Simulation summary

Sn3Ge4Si3 (Cm), +1.6% biaxial strain in the (100) plane, other dimensions held by PBE → strain energy 5.364 meV/atom, mean in-plane stress σ∥ (positive = tensile) 2.066 GPa
Ta2O5 (Pmm2), -3% biaxial strain in the (001) plane by r2SCAN (remark: doubtful) → strain energy 28.29 meV/atom
zircon-type HfSiO4 by PET-OMat-S (machine-learned potential) → cell volume per atom 11 Å3/atom; vs experiment: volume = 10.73 Å³/atom (diffraction)
Ti4InAlO2 (P-6m2), +0.8% biaxial strain in the (10-10) plane by CHGNet 0.3.0 (machine-learned potential) → cell volume per atom 14 Å3/atom
MnSr2S4 (No. 139) by PBEsol → net magnetization 0.5 μ_B/atom
Rb2BiNbO6 (Fm-3m) by LDA → cell volume per atom 14 Å3/atom
Nb3HfO8 (No. 166) by MACE-MPA-0 (machine-learned potential) → cell volume per atom 11 Å3/atom
CrLiSi2O6 pyroxene (No. 15), ↑↓↑↓ spin stacking of (001) planes by PBE → cell volume per atom 10 Å3/atom; vs experiment: CrLiSi2O6 (C2/c): volume = 10.15 Å³/atom (335 K, diffraction)
In6PAs2Sb3 (No. 6) by PBEsol → B0 49 GPa
rutile GeO2 (No. 136), (001) plane strained biaxially by +0.5% by HSE06@PBE → computed bandgap 2.9 eV; vs experiment: unstrained GeO2 (rutile, P42/mnm): band gap = 4.68 eV (10 K, optical absorption)
ordered Sc0.5In0.25Al0.25N (No. 166), +2% axial strain in the [0001] direction by PBEsol → strain energy 5.034 meV/atom, σ_uniaxial (tensile > 0) 7.681 GPa
ordered Au2Ge1.5Si1.5 (No. 187) by PBE → density ρ 9.222 g/cc, average nearest-neighbor distance ⟨dNN⟩ 2.638 Å, cell length a 4.256 Å, average nearest-neighbor distance at the 8-coordinate Au site 2.714 Å
GeSc2Se4, sheet, +1.5% biaxial strain in its plane by r2SCAN (remark: doubtful) → CBM depth below vacuum 4.9 eV
Zn6SeS2Te3 (No. 157), (0001) plane strained biaxially by -0.8% by PET-OMat-S (machine-learned potential) → cell volume per atom 25 Å3/atom
Ru2FeSi (Fm-3m) by WC → N(E) within ~0.2 eV of EF 0.725 states/eV per atom, avg. Fermi velocity vF 3.152 10⁵ m/s, electron spin polarization in an energy window around EF 38.12 %, largest on-site spin moment 2.847 μB; vs experiment: ordered moment = 3.7 μB (Heusler, L21/B2, for Fe, 4.2 K)
VInPb2O6 (No. 123) by PET-MAD-S 1.6 (machine-learned potential) → B0 158 GPa
cubic SrMoO3 (Pm-3m) by PET-MAD-S 1.6 (machine-learned potential) → longitudinal wave velocity of the polycrystalline aggregate 6.697 km s⁻¹, transverse sound velocity vt of the polycrystalline aggregate 3.545 km s⁻¹, ΘD (elastic) 508.1 K; vs experiment: Debye temperature = 510 K (polycrystal, 89% dense, from elastic constants, ultrasonic pulse-echo sound speeds)
HfSi4C5 (No. 156) by GFN1-xTB (tight binding) → wavenumber of the lowest-lying optical phonon at the Brillouin zone centre (negative if imaginary) 54.56 cm⁻¹
Sb, sheet by r2SCAN (remark: doubtful: it relaxed to a cell whose proportions differ from the given one's by over 8%) → CBM depth below vacuum 3.7 eV
Ta2NbO6 (No. 164), (0001) plane strained biaxially by -2.4% by CHGNet 0.3.0 (machine-learned potential) (remark: without LO-TO splitting) → top zone-centre optical mode 490 cm⁻¹
ordered CdS0.5Se0.5 (No. 123), -0.8% axial strain in the [001] direction by r2SCAN+D4 (remark: without LO-TO splitting) → top zone-centre optical mode 217 cm⁻¹
LaB2C2 (P4/mbm), +1% uniaxial strain along [110] by vdW-DF-cx → computed bandgap 0.0 eV
Sc2Pb2Te5 (No. 8) by PBEsol → ΔHf -0.8 eV per atom
Cu3Ni (Pm-3m) by r2SCAN → N(E) within ~0.2 eV of EF 0.491 states/eV per atom, avg. Fermi velocity vF 5.154 10⁵ m/s